Simulation summary

Task: estimate the PBE against the same structure result for tetragonal OsO2 (osmium(IV) oxide) (No. 87) (compare: structure).
Answer: energy in PBE above the lower structure in its try's report 85 meV per atom

Task: estimate the r²SCAN0 result for LiMgCl3 (R-3).
Answer: computed least direct gap 8.38 eV, density 2.29 g/cm³ and energy above competing phases 14 meV/atom

Q: What does a Pourbaix diagram (r²SCAN+rVV10, with tabulated energies of ions and oxides) give for LaOSe (Cmce)?
A: The largest share of its atoms other than O and H that dissolve or leave as gas at pH 7 from −0.7 to 0.7 V is 100 %, the volume of the solids with oxygen that it turns into where it is least stable at pH 7 from −0.7 to 0.7 V, over its own is 0.0 and the largest driving force to decompose in water at pH 7 from −0.7 to 0.7 V is 0.55 eV per atom.

Q: What does r²SCAN give for hexagonal LaInGaH (No. 187)?
A: The density is 6.71 g/cm³, the cohesive energy is 3.46 eV/atom and the states at Fermi level is 0.04 per eV per atom.

Task: estimate the r²SCAN+U result for orthorhombic MnNpF7 (No. 74).
Answer: largest atomic moment 3.89 μB, magnetisation 0.48 T, size of the spin polarisation at Fermi level 100 % and lead of parallel spins over the best other order 9 meV per magnetic atom

Q: What does r²SCAN give for KThF5 (P212121)?
A: The density is 5.95 g/cm³, the energy above competing phases is 82 meV/atom and the cohesive energy is 5.63 eV/atom.

Q: What does G0W0 from r²SCAN, before the exciton give for SrBPO5 (P3121)?
A: The computed band gap by G0W0, before the exciton is 8.97 eV.

Task: estimate the r²SCAN result for monoclinic LiLaSi2S6 (No. 5).
Answer: volume 23.4 Å³/atom

Q: What does r²SCAN give for hexagonal CsBeNbO4 (No. 173)?
A: The density is 4.01 g/cm³, the energy above competing phases is 61 meV/atom and the cohesive energy is 5.92 eV/atom.

Task: estimate the r²SCAN result for rock-salt plutonium phosphide.
Answer: volume 23.4 Å³/atom
When it is measured, the volume is 22.71 Å³/atom (diffraction).

Q: What does GGA-PBE give for hexagonal HfNi2Be3 (No. 191) (nonmagnetic calculation)?
A: The shear modulus is 84 GPa and the Young's modulus is 215 GPa.

Q: What does r²SCAN+D3 give for monoclinic SiH2F2 (No. 14)?
A: The density is 1.72 g/cm³.

Task: estimate the r²SCAN, by a search for non-collinear orders result for rhombohedral Sr3MnAsF5 (No. 160).
Answer: net moment with spins free to turn 0.00 μB per formula unit

Q: What does PBE+D3 give for NH4PCl4 (P21)?
A: The volume is 18.4 Å³/atom.

Q: What does r²SCAN give for orthorhombic CrNiPt (No. 44)?
A: The formation energy is -0.21 eV/atom.

Q: What does GGA-PBE give for cubic TiFeH6 (No. 216)?
A: The density is 3.51 g/cm³, the energy above competing phases is 42 meV/atom and the cohesive energy is 3.12 eV/atom.

Q: What does r²SCAN give for HfReNi2B2 (P6222)?
A: The volume is 11.0 Å³/atom.

Q: What does HSE06 give for monoclinic Li3Lu5O9 (No. 7)?
A: The formation energy is -3.18 eV/atom.

Q: What does rev-vdW-DF2 give for Cs2Ta3I6Cl3 (C2/m)?
A: The energy to give off solid I is 0.63 eV per I atom.

Q: What does r²SCAN+U give for tetragonal RbVF4 (No. 127) (remark: the magnetic order is undecided)?
A: The net magnetic moment is 0.33 μB/atom.

Task: estimate the the RPA on formation and cohesion (on PBEsol's orbitals) result for NiAs-type PtSn (remark: from white Sn).
Answer: formation energy by the RPA -0.64 eV per atom
In the lab, it shows a formation enthalpy of -117.2 kJ/mol (298 K, direct calorimetry).

Task: estimate the r²SCAN+rVV10 result for K2PdSe2 (Immm).
Answer: density 4.30 g/cm³, energy above competing phases -63 meV/atom and cohesive energy 3.39 eV/atom

Task: estimate the HSE06 result for tetragonal TlNi2S2 (No. 139).
Answer: computed band gap 0.00 eV
As measured, it has a band gap of 0 eV (ThCr2Si2-type tetragonal, metallic, no gap).

Task: estimate the r²SCAN result for tetragonal TbAgS2 (No. 113) (remark: 4f moments left out).
Answer: net magnetic moment 0.00 μB/atom